In the lab, CaMoO4 (I41/a) shows a band gap of 3.87 eV (powder, optical band gap). Within HISS, powellite (CaMoO$_{4}$) is found to have a calculated E$_{g}$ (direct) of 5.370 eV. delafossite CuInO$_{2}$ was studied in HISS, where its calculated E$_{g}$ (direct) equals 3.693 eV and its harmonic average of the effective mass of holes over crystal directions equals 2.282 m_e. In experiments on SiO2 (P42/mnm), the optical gap is 8.75 eV (single crystal, 290 K, optical absorption threshold). fluorite-type SiO$_{2}$ was studied in HLE17, where its calculated E$_{g}$ (direct) equals 3.288 eV. Within HSE06, Pb$_{3}$ZrTiSnO$_{9}$ (space group No. 8) is found to have a calculated E$_{g}$ (direct) of 4.042 eV.